PBE predicts that Ni₂HgSe₃ (space group P3̄m1, #164) has a volume of 19.7 A^3/atom.
PBE+D3(BJ) predicts that Hf3Nb2Te10 (space group P-3m1) has a volume of 26.7 A^3/atom.
PBEsol+D3(BJ) predicts that CsCl-type cesium iodide (space group Pm3̄m, #221) (pressurized to 2 GPa) has a volume of 38.7 A^3/atom. As measured, CsI (Pm-3m) at ambient pressure has a volume of 47.62 Å³/atom (diffraction).
MACE-MPA-0 (machine-learned potential) gives HfZrTa2O8 (space group P-4m2) a volume of 11.1 A^3/atom.
vdW-DF-cx gives L12 PtNi₃ a volume of 11.8 A^3/atom.
r2SCAN gives ordered Si₁.₅Ge₀.₅Ta (space group F222, #22) a volume of 16.3 A^3/atom.
PBE gives Sn₄Ge₂SeTe₅ (space group P3m1, #156) ((0001)-plane biaxial strain: -3%) a volume of 29.7 A^3/atom.
PBE predicts that FeNi₂ZnAl₂ (space group Pm, #6) has a volume of 12.0 A^3/atom.
r2SCAN gives Ba₃HfTi₂O₉ (space group Pmm2, #25) ((001)-plane biaxial strain: +1.6%) a volume of 13.8 A^3/atom.
PET-MAD-S 1.6 (machine-learned potential) predicts that ZrMoCN (space group P3m1) (-1.5% uniaxial strain along [0001]) has a volume of 11.7 A^3/atom.
PET-MAD-S 1.6 (machine-learned potential) predicts that LiGaF₄ (space group P4̄3m, #215) has a volume of 12.3 A^3/atom.
rev-vdW-DF2 gives B2O3 (space group R-3c) a volume of 10.0 A^3/atom. Experimentally, B2O3 (P3121) has a volume of 9.05 Å³/atom (diffraction).
PET-OMat-S (machine-learned potential) predicts that Ca₅ZnO₆ (space group P6̄m2, #187) ((0001)-plane biaxial strain: +1.5%) has a volume of 16.4 A^3/atom.
PBE gives NiPd (space group R3̄m, #166) a volume of 13.3 A^3/atom.
PET-OMAD-S (machine-learned potential) gives ordered Sn₁.₅Ge₁.₅N₄ (space group C2, #5) (uniaxial [100] strain of -0.5%) a volume of 12.9 A^3/atom.
PBEsol gives Ga₈P₅N₂Sb (space group R3m, #160) a volume of 18.8 A^3/atom.
PBE predicts that α-tungsten disilicide has a volume of 13.7 A^3/atom. Measurements on it find a volume of 13.48 Å³/atom (diffraction).
PET-OMat-S (machine-learned potential) gives Cr₃ZrCN₃ (space group P3m1, #156) a volume of 9.3 A^3/atom.
PBE gives antifluorite sodium selenide (uniaxial [001] strain of -2%) a volume of 26.4 A^3/atom. Experiment gives unstrained Na2Se (Fm-3m) a volume of 26.31 Å³/atom (diffraction).
MACE-MPA-0+D3(BJ) (machine-learned potential) gives Cu₂GaAlO₄ (space group P2/m, #10) (pressurized to 2.5 GPa) a volume of 10.4 A^3/atom.
r2SCAN predicts that K₂RbBiBr₆ (space group Fm3̄m, #225) has a volume of 44.1 A^3/atom.
revTPSS gives HfZr₂S₆ (space group P3̄m1, #164) a volume of 18.9 A^3/atom.
MACE-MPA-0 (machine-learned potential) predicts that Nb₃TiO₈ (space group C2/m, #12) has a volume of 11.9 A^3/atom.
PBEsol predicts that Ba₃Ga₃Si₂VO₁₄ (space group P321, #150) has a volume of 13.7 A^3/atom.